Calculated properties

1. Sb1 Se2 [#164], 2D slab, 2-layer stack: vdW-DF2 vacuum work function 6.0 eV
2. VSn2, (0001) film, about 7 Å thick, with Pb for the outermost Sn: DFT-r2SCAN (remark: doubtful) density of states N(E) averaged over approximately E_F ± 0.2 eV 0.533 states/eV per atom, spin polarization around the Fermi energy -20.34 %
3. monoclinic Ga2S3 [#9], Au_Ga defect (site 1 of 2), site fraction 1/24: PBE0 theoretical widest gap in the density of states around E_F 2.285 eV; vs expt.: undoped Ga2S3 (Cc): band gap = 3.2 eV
4. FeNbF6 [Fm-3m], neutral Nb vacancy, 32-atom cell: DFT-PBEsol density of states N(E) averaged over approximately E_F ± 0.4 eV 0.334 states/eV per atom, spin polarization around the Fermi energy -52.92 %, net spin magnetization integrated over the cell 16.99 μB, largest local magnetic moment (spin contribution) 3.588 μB
5. Mg1 Te1 [#166], 2D slab, 1L: TASK theoretical minimum vertical band gap 5.018 eV; vs expt.: bulk Mg1 Te1 (F-43m): band gap = 3.6 eV
6. Mn3 Ni4 Pt1 [#65]: r2SCAN+rVV10 density of states N(E) averaged over approximately E_F ± 0.4 eV 0.692 states/eV per atom, spin polarization around the Fermi energy -27.15 %, largest local magnetic moment (spin contribution) 3.810 μB
7. Al5 Co2 Ni1 Pt1 Ru1 [#38]: PET-OMat-S (machine-learned potential) arithmetic mean of the Voigt and Reuss shear moduli 77.29 GPa, E_Hill 202.1 GPa, largest normal-mode wavenumber at the simulation cell's Brillouin-zone center 376.3 cm-1, RuCo2Ni2Al5–RuCo2Pt2Al5 mixing energy (Amm2 endmembers as reference) 7.182 meV/atom, Poisson's ratio (Voigt–Reuss–Hill average) 0.308, longitudinal sound velocity v_l (polycrystalline) 5.936 km/s
8. La2Ni3Pd2Au2 [Fmm2]: MACE-MPA-0 (machine-learned potential) formation enthalpy -0.5 eV atom⁻¹
9. NbCr3C4 [Pm-3m]: DFT-PBEsol magnetic moment 0.5 μ_B/atom
10. Ba3 Sn2(100) surface [#96], film 13.1 angstroms in thickness: WC (remark: doubtful: it includes the strain energy of another functional's geometry) surface formation energy 0.6 J m-2
11. Ba1 Gd1 O3(10-10) surface [#167], film 3.6 angstroms in thickness: DFT-HSE06 (remark: doubtful: the cells may differ in a second way, such as a distortion that only some of them made, so their differences needn't come from the stated change) ionization potential (IP) 4.8 eV
12. ordered PbS0.2Te0.8 [#12], Cu_i^{0} defect, 30-site supercell, all Δμ = 0 relative to the elemental phases: DFT-HSE06 (remark: doubtful: it includes the strain energy of another functional's geometry) formation energy 0.9 eV
13. Co1 Zr2 [#140], Hf_Zr defect, site fraction 1/16: vdW-DF3-opt1 (remark: doubtful: it includes the strain energy of another functional's geometry) energy of substitution -0.1 eV
14. La1 Se1 Te1 Tl1 [#160], S_Te defect, 25% S-doped: DFT-HSE06 length of lattice vector a 4.489 Å, unit-cell parameter c 23.70 Å, average distance from the dopant site to its 6 nearest neighbors 3.296 Å, change in cell volume per atom -2.449 %
15. Al2 Ba1 O8 Ti2 [#147], Si_Al defect, site fraction 1/4: DFT-r2SCAN length of lattice vector a 5.529 Å, unit-cell parameter c 7.987 Å, average distance from the dopant site to its 4 nearest neighbors 1.634 Å, change in cell volume per atom -0.576 %
16. Au1 Ca1 O6 Pt2 [#12], F_O defect (3-fold site), site fraction 1/18: DFT (LDA) density of states N(E) averaged over approximately E_F ± 0.4 eV 0.310 states/eV per atom